Computed values

## zincblende SnC
DFT (PBEsol) results
calculated band gap Eg: 0.73 eV

## In₂Te₅ (space group I4/m, No. 87)
DFT (PBEsol) results
D_calc: 6.195 g/cm3
nearest-neighbor distance averaged over all atoms: 2.856 angstrom
a: 7.987 angstrom
lattice parameter c: 7.292 angstrom
mean bond length at the In site for 4-fold coordination: 2.829 angstrom

## n = 2 Ruddlesden–Popper Sr₃Ti₂O₇, Fe dopant on a Ti site (Fe_Ti), sublattice concentration 1/4
DFT (PBEsol) results
remark: doubtful
largest on-site spin moment: 1.654 μ_B

## zincblende MgSe, (110) facet, thickness t = 10.5 Å
HSE06@PBE results
E_vac − E_VBM: 6.85 eV

## ordered Mg₀.₅Zn₀.₅O (space group R3̄m, No. 166), (112̄0) facet, thickness t = 4.5 Å
r2SCAN+D3(BJ)-ATM results
CBM depth below vacuum: 4.05 eV

## WAl₁₂ (space group Im3̄, No. 204)
optB86b-vdW results
DOS near EF (about ±0.4 eV): 0.330 states/eV per atom

## rocksalt TiN (space group Fm3̄m, No. 225), (110) facet, thickness t = 7.4 Å
DFT (LDA) results
remark: doubtful: it includes the strain energy of another functional's geometry
surface energy per unit area: 3.29 J m-2

## ordered W₀.₂₅Mo₀.₇₅N (space group P6̄m2, No. 187)
PET-MAD-S 1.6 (machine-learned potential) results
elastic stiffness coefficient c44: 174.7 GPa

## NbWCN (space group Pmm2, No. 25), neutral W monovacancy (V_W), vs. pure elements, 32 atoms/cell
DFT (PBE) results
formation energy E_f: 3.73 eV

## V₂MnCo (space group P4/mmm, No. 123)
DFT (PBEsol) results
aggregate compressional wave velocity VP: 6.803 km s⁻¹
transverse wave speed cT in a polycrystalline solid: 3.447 km s⁻¹
Debye temperature (elastic): 508.0 K

## YNbO4 (space group P2/c)
DFT (PBE) results
V/N: 12.5 A^3/atom
experimental value: YNbO4 (C2/c): volume = 12.36 Å³/atom (diffraction)

## hexagonal FeTe (space group P63/mmc), (10-10) surface, 3.6 Å film
DFT (PBE) results
DOS near EF (about ±0.2 eV): 0.976 states/eV per atom
spin polarization near EF: -28.03 %
largest on-site spin moment: 2.463 μ_B

## ordered Ga₁.₅Al₀.₅O₃ (space group Cm, No. 8), Pb dopant on a Ga site (Pb_Ga) (site 2 of 3), sublattice concentration 1/9
DFT (PBE) results
calculated maximum gap around the Fermi energy: 1.139 eV
calculated energy of the lowest unoccupied state relative to the highest occupied state: 0.000 eV
experimental value: Ga1.5Al0.5O3 (alloy, monoclinic beta, C2/m): band gap = 5.15 eV (film, XPS energy loss onset)

## WC-type MoP, (112̄0) facet, thickness t = 6.4 Å
DFT (r2SCAN) results
electron work function: 4.60 eV

## alumotantite (AlTaO₄), (010) facet, thickness t = 11.3 Å
DFT (PBE) results
remark: doubtful: it includes the strain energy of another functional's geometry
surface energy per unit area: 1.14 J m-2

## Ag, (0001)-oriented film, approx. thickness 10 Å, Au instead of the outermost Ag
DFT (PBEsol) results
electron work function: 5.21 eV

## Y₂Sc₅N₇ (space group R3̄m, No. 166), O dopant on a N site (O_N) (site 1 of 4), 4.76% O doping
DFT (LDA) results
calculated energy of the lowest unoccupied state relative to the highest occupied state: 0.000 eV

## hexagonal TaSi₂
DFT (PBEsol) results
E_form: -0.58 eV per atom
experimental value: formation enthalpy = -119.3 kJ/mol (298 K)

## CsAg3S2 (space group C2/m), (100) surface, 21.9 Å film
DFT (LDA) results
CBM depth below vacuum: 3.78 eV

## Sb₃Ga₃P₂As₄ (space group Cm, No. 8)
HSE06+D3(BJ) results
calculated band gap Eg: 0.00 eV

## CaBi₂O₆ (space group Pmn2₁, No. 31)
MACE-MPA-0 (machine-learned potential) results
E_form: -1.42 eV per atom

## MgCdZnS₃ (space group Cmc2₁, No. 36)
DFT (PBE) results
electron effective mass m*: 0.20 m₀

## Sn2GeSeTe2 (space group P3m1), (11-20) surface, 6.5 Å film
DFT (PBE) results
surface energy per unit area: 0.29 J m-2

## Sc3Ga2N5 (space group C2/m)
DFT (PBE) results
V/N: 10.9 A^3/atom